HSE predicts that LiSi₆N₄ in No. 9 has a calculated Eg^dir of 2.41 eV. HSE gives Ra₂PO₂N₂H in No. 19 a calculated Eg^dir of 4.42 eV. HSE predicts that Ca₂SrF₆ in No. 164 has a calculated Eg^dir of 9.37 eV. HSE gives W₂SrO₇ in No. 2 a calculated Eg^dir of 3.97 eV. r2SCANh gives MnAlN2 in I-42d a calculated Eg^dir of 0.75 eV, a volumetric mass density of 4.16 g/cm^3 and a formation energy with respect to competing phases of 202 meV atom⁻¹. HSE predicts that IrBaO₅ in No. 2 has a calculated Eg^dir of 1.49 eV. HSE predicts that Cu2CdSnTe4 in I-42m has a calculated Eg^dir of 0.69 eV and a calculated energy gap including spin-orbit interaction of 0.45 eV. HSE predicts that Sr₁₁O₁₀S in No. 166 has a calculated Eg^dir of 3.51 eV and a calculated energy gap including spin-orbit interaction of 2.94 eV. HSE gives Al₅Mg₃BiTe₉ in No. 1 a calculated Eg^dir of 2.02 eV and a calculated energy gap including spin-orbit interaction of 1.90 eV. HSE predicts that Be4HfN4 in P2/c has a calculated Eg^dir of 3.69 eV and a calculated energy gap including spin-orbit interaction of 3.34 eV. HSE predicts that Ca₃Mn₂C₅N₁₀ in No. 12 has a calculated Eg^dir of 4.32 eV. HSE predicts that Sn₃Co₂Te₃ in No. 148 has a calculated Eg^dir of 1.11 eV. HSE predicts that TiAlGaZnN₄ in No. 7 has a calculated Eg^dir of 4.54 eV and a calculated energy gap including spin-orbit interaction of 4.28 eV. HSE predicts that Zr₂Rb₃I₇ in No. 10 has a calculated Eg^dir of 0.91 eV. r2SCANh gives HfThPb₂S₆ in No. 14 a calculated Eg^dir of 2.51 eV, a volumetric mass density of 6.68 g/cm^3 and a formation energy with respect to competing phases of 73 meV atom⁻¹. HSE predicts that CuCdGeO4 in Pnma has a calculated Eg^dir of 3.07 eV, a volumetric mass density of 5.75 g/cm^3 and a formation energy with respect to competing phases of 30 meV atom⁻¹. HSE predicts that Al₆RbSi₂F₂₇ in No. 194 has a calculated Eg^dir of 9.37 eV. In experiments on CaBa2B6O12 (R-3), the optical gap is 6.97 eV (single crystal, UV transmission cutoff). HSE predicts that CaBa₂B₆O₁₂ in No. 148 has a calculated Eg^dir of 7.17 eV and a calculated energy gap including spin-orbit interaction of 6.83 eV. HSE gives HfScCs₂O₃N in No. 11 a calculated Eg^dir of 4.31 eV. HSE predicts that AlMgLiP₂ in No. 14 has a calculated Eg^dir of 2.38 eV. HSE predicts that Pb5Ta4O15 in P-3c1 has a calculated Eg^dir of 3.94 eV. HSE gives HfScO₃F in No. 14 a calculated Eg^dir of 5.49 eV. HSE predicts that BeCaI₄ in No. 14 has a calculated Eg^dir of 4.62 eV and a calculated energy gap including spin-orbit interaction of 4.31 eV. HSE predicts that Zr₂PbO₆ in No. 61 has a calculated Eg^dir of 2.21 eV.